MACE-MPA-0 (machine-learned potential) gives MgZn2Se3 (P3m1, trigonal) a Hill shear modulus of 22.12 GPa, an aggregate Young's modulus Y (VRH) of 58.19 GPa, a C11 of 88.95 GPa, a C12 of 37.63 GPa, a C13 of 30.69 GPa and a C33 of 96.23 GPa.
SevenNet-l3i5 (machine-learned potential) predicts that GaAl2BAs4 (Cm, monoclinic) has a Hill shear modulus of 30.24 GPa, an aggregate Young's modulus Y (VRH) of 78.55 GPa, a Hill-averaged Poisson ratio of 0.299, an empirically estimated Vickers hardness of 4.566 GPa, a longitudinal acoustic velocity (polycrystalline average) of 4.967 km/s and a transverse wave speed cT in a polycrystalline solid of 2.660 km/s.
MACE-MPA-0 (machine-learned potential) gives Ba2CeSnO6 (P4/mmm, tetragonal) a Hill shear modulus of 60.71 GPa, an aggregate Young's modulus Y (VRH) of 154.7 GPa, a C11 of 198.8 GPa, a C12 of 85.35 GPa, a C13 of 66.49 GPa and a C33 of 195.7 GPa.
PET-OMat-S (machine-learned potential) predicts that FePdB2 (Amm2, orthorhombic) has a Hill shear modulus of 89.30 GPa and an aggregate Young's modulus Y (VRH) of 236.1 GPa.
r²SCAN+D3(BJ)-ATM gives HfZrO4 (Cmmm, orthorhombic) a Hill shear modulus of 103.5 GPa, an aggregate Young's modulus Y (VRH) of 269.0 GPa, a total energy with respect to the Pmmn structure of 24.91 meV/atom, a Hill-averaged Poisson ratio of 0.299 and a longitudinal acoustic velocity (polycrystalline average) of 7.032 km/s.
PET-MAD-S 1.6 (machine-learned potential) gives fluorite-type PtSn2 (Fm-3m, cubic) a Hill shear modulus of 22.62 GPa, an aggregate Young's modulus Y (VRH) of 61.87 GPa, a C11 of 122.4 GPa, a C12 of 55.48 GPa, a C44 of 17.33 GPa and a Hill-averaged Poisson ratio of 0.367.
PET-OMat-S (machine-learned potential) predicts that BaSrMo2O6 (P4/mmm, tetragonal) has a Hill shear modulus of 51.60 GPa, an aggregate Young's modulus Y (VRH) of 138.9 GPa, a C11 of 202.5 GPa, a C12 of 128.6 GPa, a C13 of 122.6 GPa and a C33 of 204.5 GPa.
PET-OMAD-S (machine-learned potential) predicts that YSc3InN5 (Cm, monoclinic) has a Hill shear modulus of 119.4 GPa and an aggregate Young's modulus Y (VRH) of 294.7 GPa.
PET-OMat-S (machine-learned potential) gives Pt4Bi7Sb (R3, rhombohedral) a Hill shear modulus of 22.68 GPa, an aggregate Young's modulus Y (VRH) of 61.68 GPa, a C11 of 102.3 GPa, a C12 of 57.26 GPa, a C13 of 60.49 GPa and a C33 of 99.61 GPa.
rev-vdW-DF2 gives Se (R-3, rhombohedral) a Hill shear modulus of 11.76 GPa, an aggregate Young's modulus Y (VRH) of 28.17 GPa, a total energy with respect to the P3221 structure of 41.62 meV/atom and a Hill-averaged Poisson ratio of 0.198. Experiment gives Se (amorphous) a shear modulus of 3.74 GPa (glass, listed for glass transition range), a Young's modulus of 10 GPa and a Poisson's ratio of 0.33.
PET-OMat-S (machine-learned potential) predicts that In4Ga2NAs5 (C2, monoclinic) has a Hill shear modulus of 29.49 GPa and an aggregate Young's modulus Y (VRH) of 75.71 GPa.
GGA-PBEsol predicts that PtP2 (C2/c, monoclinic) (remark: doubtful) has a Hill shear modulus of 75.57 GPa, an aggregate Young's modulus Y (VRH) of 192.8 GPa, a Hill-averaged Poisson ratio of 0.275, a longitudinal acoustic velocity (polycrystalline average) of 5.313 km/s, a transverse wave speed cT in a polycrystalline solid of 2.958 km/s and a θD from the mean sound velocity of 385.4 K.
PET-OMAD-S (machine-learned potential) predicts that Te3MoO12 (R-3) has a Hill shear modulus of 82.96 GPa, an aggregate Young's modulus Y (VRH) of 196.1 GPa, a C11 of 207.7 GPa, a C12 of 26.47 GPa, a C13 of 74.29 GPa and a C33 of 160.1 GPa.
SevenNet-0 (machine-learned potential) predicts that Zr4CrC2N3 (I4/mmm) has a Hill shear modulus of 110.0 GPa, an aggregate Young's modulus Y (VRH) of 282.4 GPa, a C11 of 347.6 GPa, a C12 of 173.2 GPa, a C13 of 121.3 GPa and a C33 of 430.7 GPa.
Stillinger-Weber (force field) gives wurtzite CdS (P63mc) a Hill shear modulus of 41.72 GPa, an aggregate Young's modulus Y (VRH) of 101.9 GPa, a C11 of 118.8 GPa, a C12 of 34.37 GPa, a C13 of 30.00 GPa and a C33 of 123.2 GPa. As measured, it has a shear modulus of 15 GPa, a Young's modulus of 42 GPa (hexagonal, polycrystal, 293 K), a C11 of 90.7 GPa, a C12 of 58.1 GPa (wurtzite, 300 K), a C13 of 47.3 GPa and a C33 of 91.83 GPa (B4 (α-ZnS type), 300 K).
PET-MAD-S 1.6 (machine-learned potential) predicts that Mg3Zn5Te8 (Pmm2, orthorhombic) (Pmm2 order with 54% unlike pairs) has a Hill shear modulus of 18.23 GPa, an aggregate Young's modulus Y (VRH) of 47.73 GPa, a Hill-averaged Poisson ratio of 0.309, a longitudinal acoustic velocity (polycrystalline average) of 3.688 km/s, a transverse wave speed cT in a polycrystalline solid of 1.937 km/s and a θD from the mean sound velocity of 206.8 K.
MACE-MPA-0 (machine-learned potential) predicts that PbZnSe2 (R-3m, rhombohedral) has a Hill shear modulus of 12.89 GPa, an aggregate Young's modulus Y (VRH) of 35.97 GPa, a C11 of 70.24 GPa, a C12 of 55.07 GPa, a C13 of 43.70 GPa and a C33 of 92.00 GPa.
CHGNet 0.3.0 (machine-learned potential) gives L12 AuAg3 (on the lattice of MgAg3) a Hill shear modulus of 16.84 GPa, an aggregate Young's modulus Y (VRH) of 47.16 GPa, a C11 of 93.75 GPa, a C12 of 71.41 GPa, a C44 of 22.18 GPa and a Hill-averaged Poisson ratio of 0.400.
PET-OMat-S (machine-learned potential) predicts that WNbMo2 (Imm2, orthorhombic) has a Hill shear modulus of 98.47 GPa, an aggregate Young's modulus Y (VRH) of 260.3 GPa, a Hill-averaged Poisson ratio of 0.322, a longitudinal acoustic velocity (polycrystalline average) of 5.627 km/s, a transverse wave speed cT in a polycrystalline solid of 2.884 km/s and a θD from the mean sound velocity of 378.3 K.
SevenNet-0 (machine-learned potential) predicts that Co2AgTi (P-6m2, hexagonal) has a Hill shear modulus of 35.77 GPa, an aggregate Young's modulus Y (VRH) of 98.83 GPa, a C11 of 179.8 GPa, a C12 of 132.2 GPa, a C13 of 98.93 GPa and a C33 of 231.8 GPa.
MACE-MPA-0 (machine-learned potential) gives Fe2PtNi9 (P4/mmm) a Hill shear modulus of 97.27 GPa, an aggregate Young's modulus Y (VRH) of 253.1 GPa, a C11 of 293.0 GPa, a C12 of 172.2 GPa, a C13 of 168.6 GPa and a C33 of 303.6 GPa.
r²SCAN gives Sn3N4 (I-43d, cubic) a Hill shear modulus of 48.54 GPa, an aggregate Young's modulus Y (VRH) of 123.8 GPa, a C11 of 120.8 GPa, a C12 of 77.50 GPa and a C44 of 82.65 GPa. Measurements on Sn3N4 (γ, spinel, Fd-3m) find a shear modulus of 64 GPa (nanoindentation).
PET-OMAD-S (machine-learned potential) gives orthorhombic PtSi a Hill shear modulus of 66.19 GPa, an aggregate Young's modulus Y (VRH) of 177.7 GPa, a Hill-averaged Poisson ratio of 0.343, a longitudinal acoustic velocity (polycrystalline average) of 4.711 km/s, a transverse wave speed cT in a polycrystalline solid of 2.305 km/s and a θD from the mean sound velocity of 313.4 K.
PET-OMat-S (machine-learned potential) predicts that Re3FeSi4 (R3) has a Hill shear modulus of 95.23 GPa, an aggregate Young's modulus Y (VRH) of 250.5 GPa, a C11 of 376.4 GPa, a C12 of 177.4 GPa, a C13 of 141.7 GPa and a C33 of 360.1 GPa.
PET-OMat-S (machine-learned potential) gives PbCdSSe (Pmm2, orthorhombic) a Hill shear modulus of 15.26 GPa and an aggregate Young's modulus Y (VRH) of 38.91 GPa.
GGA-PBE predicts that SnSi3 (P-4m2, tetragonal) has a Hill shear modulus of 48.75 GPa, an aggregate Young's modulus Y (VRH) of 119.0 GPa, a C11 of 140.6 GPa, a C12 of 23.93 GPa and a C13 of 47.22 GPa.
PET-OMat-S (machine-learned potential) gives TaWRh6 (P4/mmm) a Hill shear modulus of 148.3 GPa, an aggregate Young's modulus Y (VRH) of 374.0 GPa, a C11 of 401.2 GPa, a C12 of 191.4 GPa, a C13 of 190.6 GPa and a C33 of 401.6 GPa.
GGA-PBE predicts that InSc2N3 (P-3m1, trigonal) has a Hill shear modulus of 114.4 GPa, an aggregate Young's modulus Y (VRH) of 284.9 GPa, a C11 of 374.4 GPa, a C12 of 103.4 GPa and a C13 of 88.54 GPa.
PET-OMAD-S (machine-learned potential) gives Be5Zn (P6/mmm, hexagonal) a Hill shear modulus of 87.97 GPa, an aggregate Young's modulus Y (VRH) of 206.4 GPa, a C11 of 224.1 GPa, a C12 of 72.57 GPa, a C13 of 18.75 GPa and a C33 of 279.1 GPa.
PET-OMat-S (machine-learned potential) gives La2O3 (P-4m2, tetragonal) a Hill shear modulus of 45.41 GPa, an aggregate Young's modulus Y (VRH) of 116.8 GPa, a C11 of 154.3 GPa, a C12 of 68.86 GPa, a C13 of 51.85 GPa and a C33 of 166.9 GPa.
PET-OMat-S (machine-learned potential) gives Li2Y (Fd-3m, cubic) a Hill shear modulus of 7.50 GPa, an aggregate Young's modulus Y (VRH) of 20.18 GPa, a C11 of 30.03 GPa, a C12 of 17.59 GPa, a C44 of 8.50 GPa and a Hill-averaged Poisson ratio of 0.345.
PET-MAD-S 1.6 (machine-learned potential) gives Sc4InN5 (R-3m, rhombohedral) a Hill shear modulus of 143.9 GPa, an aggregate Young's modulus Y (VRH) of 347.3 GPa, a C11 of 409.6 GPa, a C12 of 97.99 GPa, a C13 of 88.28 GPa and a C33 of 407.6 GPa.